Computed values

Task: estimate the r2SCAN result for Ti3Co2Au3 (P-62m) (+1.12% shear strain between [11-20] and [0001]).
Answer: mean nearest-neighbour distance 2.571 Å, shortest bond length from Ti to its first coordination sphere 2.510 Å and distance from Ti to its farthest first-shell neighbor 2.952 Å

Q: What does r2SCAN+D3(BJ) give for C₇H₅BrSe₂ (P2₁)?
A: The direction-averaged hole mass mh (harmonic mean) is 1.867 mₑ.

Task: estimate the HSEsol result for Sr3TiGeO7 (I4mm).
Answer: theoretical minimum direct energy gap 3.890 eV and direction-averaged hole mass mh (harmonic mean) 1.394 mₑ

Task: estimate the r2SCAN result for red lead (Pb₃O₄) (-2.4% [110] uniaxial strain).
Answer: V/N 18.5 A^3/atom
In the lab, unstrained Pb3O4 (P42/mbc) shows a volume of 18.20 Å³/atom (293 K, diffraction).

Task: estimate the evGW0@PBEsol result for V2MoO8 (Cmm2) (+1.5% uniaxial strain along [100], other dimensions held) (remark: doubtful: differences from other cells or methods may come from unequal k-meshes, smearings or other settings).
Answer: theoretical minimum direct energy gap 2.897 eV

Task: estimate the LDA result for C₅FeSe₅ (C2/c).
Answer: theoretical minimum direct energy gap 1.718 eV

Task: estimate the PET-OMat-S (machine-learned potential) result for CdAl₄P₄Te (R3m).
Answer: lowest zone-centre optic mode frequency (negative when imaginary) 30.50 1/cm

Task: estimate the PBEsol result for Pt3Fe2Co (Pmm2).
Answer: E_form -0.08 eV/atom

Q: What does r2SCAN give for ordered Ba₀.₅Ca₀.₅HfO₃ (Amm2)?
A: The electron effective mass m* is 0.69 mₑ.

Task: estimate the PBEsol result for silver hexafluorotitanate (P3̄1m).
Answer: lattice parameter a 5.433 Å, unit-cell parameter c 5.018 Å, density ρ 4.888 g cm⁻³ and mean nearest-neighbour distance 2.003 Å

Task: estimate the OFR2 result for Zr₂Ta₃Cr (R3̄m).
Answer: theoretical band-gap energy 0.00 eV

Q: What does HSE06 give for ordered Zn₀.₇₅Hg₀.₂₅S₀.₇₅Te₀.₁₂₅Se₀.₁₂₅ (Imm2) (-1.6% (001) biaxial strain)?
A: The lattice parameter a is 7.878 Å, the unit-cell edge length b is 7.900 Å, the unit-cell parameter c is 11.59 Å, the density ρ is 5.489 g cm⁻³, the mean nearest-neighbour distance is 2.389 Å and the shortest bond length from Te to its first coordination sphere is 2.583 Å.